Simulation summary

- Pb₇S₃SeTe₃ (R3m), -1.5% (10-10) biaxial strain: PBEsol volume 29 Å³ per atom
- Ag₃PS₄ (Pmn2₁), uniaxial strain ε = -3.6% along [010]: PBEsol (remark: doubtful) hole mass (harmonic mean over directions) 0.731 m_e
- Ir₃UB₂ (P6/mmm), uniaxial strain ε = +1% along [0001]: PBEsol volume 13 Å³ per atom [experimental value: unstrained Ir3UB2 (P6/mmm): volume 13.24 Å³/atom (diffraction)]
- Ti₂WS₆ (P-6m2): rev-vdW-DF2 density of states within about 0.2 eV of the Fermi level 0.287 states/eV per atom